DFT results

At the GFN1-xTB (tight binding) level, HfTi3O8 [Cmmm] (-0.75% uniaxial strain along [010]) shows a volume of 9.6 Å^3/atom. At the PBEsol level, InGaAlP3 [P3m1] (biaxially strained by -1% in the (0001) plane) shows a volume of 21.6 Å^3/atom. At the MACE-MPA-0 (machine-learned potential) level, ScAsO4 [I-4] shows a single-crystal elastic constant C44 of 7.88 GPa, a Poisson's ratio (Voigt–Reuss–Hill average) of 0.292, a longitudinal sound velocity vl (polycrystalline) of 3.930 km/s, a vt (polycrystal) of 2.131 km/s and a θD^el of 253.7 K. According to rVV10, GaB2N2Sb [Cm] has a volume of 19.4 Å^3/atom. According to PBEsol, KBr2Cl [P4/mmm] has a crystal density of 2.546 g/cm^3, a ⟨dNN⟩ of 2.668 Å, a unit cell dimension a of 4.356 Å, a c-axis lattice parameter of 8.054 Å and a mean K-site bond distance (CN = 4) of 3.080 Å. According to MACE-MPA-0 (machine-learned potential), Fe2SnPb [P-6m2] has a bulk modulus B of 95 GPa. According to PBE, cubic perovskite KMgH3 (biaxially strained by -0.75% in the (001) plane) has a volume of 12.9 Å^3/atom. As measured, unstrained KMgH3 (Pm-3m) has a volume of 13.04 Å³/atom (diffraction). At the AM05 level, NaO [P4_2/mmc] shows a volume of 16.7 Å^3/atom. In experiments on NaO (P-62m), the volume is 12.48 Å³/atom (diffraction). At the PBE level, ZnPb3 [Fm-3m] shows a volume of 28.8 Å^3/atom. At the MACE-MPA-0 (machine-learned potential) level, WMoSi4 [C2/m] (+2.25% biaxial strain parallel to (001), zero out-of-plane strain) shows an energy relative to the unstrained structure of 27.05 meV per atom and a mean in-plane stress (negative in compression) of 13.40 GPa. At the PBEsol level, ZrV3N4 [Pm-3m] (in the unit cell of Hf3ZrN4) shows a density of states within about 0.2 eV of the Fermi energy of 1.102 states/eV per atom, a spin polarization near EF of 62.01 %, a polycrystalline shear modulus in the Voigt-Reuss-Hill approximation of 73.67 GPa, an isotropic Young's modulus in the Voigt–Reuss–Hill (VRH) scheme of 170.4 GPa, a single-crystal elastic constant C11 of 156.4 GPa and a single-crystal elastic constant C12 of 45.73 GPa. At the PET-OMat-S (machine-learned potential) level, KLaTi2O6 [P4/mmm] (biaxially strained by -1.6% in the (001) plane) shows a volume of 12.0 Å^3/atom.